lithium niobate-type TiFeO$_3$, biaxial ε$_∥$ = +1%, (0001) plane by MACE-MPA-0 (machine-learned potential) -> volume 11.1 Å³ per atom [experiment: unstrained TiFeO3 (R-3): volume 10.53 Å³/atom (diffraction)]
Al5P3AsSb [R3m] by DFT-PBEsol (remark: doubtful: it relaxed to a cell whose proportions differ from the given one's by over 8%) -> volume 22.5 Å³ per atom
β-gallium(II) sulfide [P6$_3$/mmc], biaxial ε$_∥$ = +2%, (0001) plane by r²SCAN+D3(BJ) -> calculated band gap 1.57 eV [experiment: unstrained GaS (P63/mmc): band gap 2.5 eV]
Ru$_5$Rh [C2/m], biaxial ε$_∥$ = +0.8%, (001) plane by DFT-PBEsol -> density of states within about 0.2 eV of the Fermi level 1.052 states/eV per atom, energy relative to the unstrained cell 3.553 meV/atom, mean in-plane stress, positive in tension 5.834 GPa